Calculated properties

Task: estimate the hybrid DFT (HSE06) result for a sheet of GeBiSbTe4 (space group R3m) (1 layer).
Answer: calculated energy gap 0.63 eV
When bulk GeBiSbTe4 (trigonal, R-3m) is measured, the band gap is 0.2 eV.

Q: What does optB88-vdW give for Ti on the La site in 2H-lanthanum dibromide (space group P63/mmc) (1/8 substitution)?
A: The density of electronic states g(E) within roughly 0.4 eV on either side of the Fermi level is 0.673 states/eV per atom, the DOS spin polarization near EF is -11.58 %, the net spin magnetization integrated over the cell is 2.583 μB and the maximum local spin moment is 1.759 μB.

Task: estimate the DFT (LDA) result for a sheet of NbMoS4 (space group C2/m) (1-layer).
Answer: density of electronic states g(E) within roughly 0.2 eV on either side of the Fermi level 0.502 states/eV per atom

Task: estimate the DFT-PBEsol result for Ir on the Ru site in LaRu2Cd2B (space group P4/mmm) (1/8 substitution).
Answer: density of electronic states g(E) within roughly 0.4 eV on either side of the Fermi level 0.610 states/eV per atom

Q: What does DFT (LDA) give for a sheet of alpha-PbO (space group P4/nmm) (2 layers)?
A: The calculated energy gap is 1.96 eV.
When bulk PbO (tetragonal alpha-PbO (litharge), P4/nmm) is measured, the band gap is 1.8 eV (single crystal, reflectivity).

Q: What does DFT-PBEsol give for CoNiAl2 (space group P4/mmm)?
A: The unit-cell parameter a is 2.824 Å, the lattice constant c is 5.766 Å, the mass density is 6.196 g/cm^3, the average distance from each atom to its closest neighbor is 2.457 Å and the mean Al–neighbor distance (8 nearest neighbors) is 2.463 Å.

Q: What does DFT (r2SCAN) give for a (100) film of NbSiAs (thickness ≈ 10 Å, Ge substituted for the outermost As)?
A: The work function φ is 4.52 eV.

Q: What does DFT-PBEsol give for Ga on the Fe site (site 1 of 2) in Fe3NiO4 (space group Pmmm) (biaxial ε∥ = +1% in (001) ({110} in cubic indices), 8.33% Ga)?
A: The unit-cell parameter a is 3.035 Å, the lattice constant b is 4.272 Å, the lattice constant c is 5.869 Å, the average distance from the dopant site to its 6 nearest neighbors is 2.002 Å and the change in cell volume per atom is -0.012 %.